tetragonal NbRu by r2SCAN => volume 15.8 Å³ per atom; vs measured: volume 15.21 Å³/atom (diffraction)